{"formula": "rutile MgF2", "sg": "P42/mnm", "xc": "PBE0", "calculated energy gap [eV]": 10.16, "observed": "band gap = 12.0 eV"}
{"formula": "BBi3O9Te", "sg": "P6_3", "case": "on the r2SCAN structure", "xc": "LC-ωPBE", "calculated energy gap [eV]": 8.95}
{"formula": "perovskite lanthanum scandate", "case": "on the r2SCAN structure", "xc": "PBEsol-1/2", "calculated energy gap [eV]": 6.08, "observed": "band gap = 6.0 eV (onset of optical conductivity)"}
{"formula": "TbVO4", "sg": "I41/amd", "xc": "PBE", "remark": "4f levels left out", "calculated energy gap [eV]": 2.91}
{"formula": "orthorhombic yttrium fluoride", "sg": "Pnma", "xc": "HSE06", "calculated energy gap [eV]": 10.05}
{"formula": "CdI6Tl4", "sg": "P4/mnc", "case": "on the r2SCAN+rVV10 structure", "xc": "DD-RSH-CAM with spin-orbit coupling", "calculated energy gap [eV]": 2.60, "observed": "band gap = 2.8 eV (direct)"}
{"formula": "Ag2In2GeSe6", "sg": "Cc", "xc": "HSE06", "calculated energy gap [eV]": 1.49, "observed": "band gap = 1.55 eV (300 K, optical absorption edge)"}
{"formula": "Ba(IO3)2·H2O", "sg": "C2/c", "xc": "MS2", "calculated energy gap [eV]": 4.09}
{"formula": "Cl5Pb2Rb", "sg": "P2_1/c", "case": "on the r2SCAN+rVV10 structure", "xc": "G0W0@r2SCAN, plus r2SCAN's shift by spin-orbit coupling", "calculated energy gap [eV]": 5.00, "observed": "band gap = 4.83 eV (monoclinic)"}
{"formula": "monoclinic NaSbS2", "sg": "C2/c", "case": "on the r2SCAN structure", "xc": "an optimally tuned hybrid with spin-orbit coupling", "calculated energy gap [eV]": 1.77, "observed": "optical gap = 1.73 eV (at room temperature, by diffuse reflectance, on a powder)"}
{"formula": "paraelectric SbSI", "sg": "Pnma", "case": "on the r2SCAN+rVV10 structure", "xc": "HSE06 with spin-orbit coupling", "calculated energy gap [eV]": 2.03, "observed": "band gap = 1.89 eV (paraelectric orthorhombic Pnma, single crystal, 300 K, optical absorption spectroscopy)"}
{"formula": "zinc telluride", "xc": "HSE06", "calculated energy gap [eV]": 2.15, "observed": "band gap = 2.26 eV (bulk)"}
{"formula": "tremolite (Ca2H2Mg5O24Si8)", "xc": "HSE06+D3", "calculated energy gap [eV]": 7.00}
{"formula": "SrHfO3", "sg": "Pnma", "case": "on the r2SCAN structure", "xc": "QSGW with the vertex", "calculated energy gap [eV]": 7.53, "observed": "SrHfO3 (Pnma): band gap = 6.1 eV (film, spectroscopic ellipsometry)"}
{"formula": "hexagonal zinc sulphide", "xc": "HSEsol", "calculated energy gap [eV]": 3.37, "observed": "band gap = 3.91 eV (2H, 2 K, gap at Gamma)"}
{"formula": "B5BaKO9", "sg": "P2_1/c", "case": "on the r2SCAN structure", "xc": "HISS", "calculated energy gap [eV]": 7.64}
{"formula": "K2EuSiSe5", "sg": "P21/c", "case": "on the r2SCAN+rVV10 structure", "xc": "B3LYP", "calculated energy gap [eV]": 2.11, "observed": "band gap = 2.0 eV (monoclinic)"}
{"formula": "Cu3KS2", "sg": "C2/m", "case": "on the r2SCAN structure", "xc": "DD-r2SCANH with spin-orbit coupling", "calculated energy gap [eV]": 1.69, "observed": "band gap = 1.46 eV (powder, UV-vis absorption)"}
{"formula": "boron carbide", "sg": "Cm", "case": "on the r2SCAN structure", "xc": "G0W0@r2SCAN", "calculated energy gap [eV]": 4.06, "observed": "B4C (R-3m): band gap = 2.09 eV (optical measurements)"}
{"formula": "cubic yttria", "sg": "Ia-3", "xc": "HSE06", "calculated energy gap [eV]": 5.67, "observed": "band gap = 5.5 eV (bixbyite)"}
{"formula": "B3Ba6S12Sb", "sg": "P2_1/c", "case": "on the r2SCAN+rVV10 structure", "xc": "PBEsol-1/2", "calculated energy gap [eV]": 3.26}
{"formula": "CdI2-type titanium dichloride", "sg": "P-3m1", "xc": "PBEsol", "calculated energy gap [eV]": 0.00}
{"formula": "CdSc2S4", "sg": "Fd-3m", "xc": "BLYP", "calculated energy gap [eV]": 0.99, "observed": "band gap = 2.3 eV (spinel)"}
{"formula": "1T-titanium diselenide", "sg": "P-3m1", "xc": "r²SCAN", "calculated energy gap [eV]": 0.00, "observed": "band gap = 0.08 eV (1T, normal state (1x1x1), 300 K, ARPES)"}